How well do first-principles methods describe C7H5N5 (P21/m)?

Volume: calculated: r2SCAN+rVV10 10.03 Å³/atom | expt.: 10.90 Å³/atom (296 K, diffraction)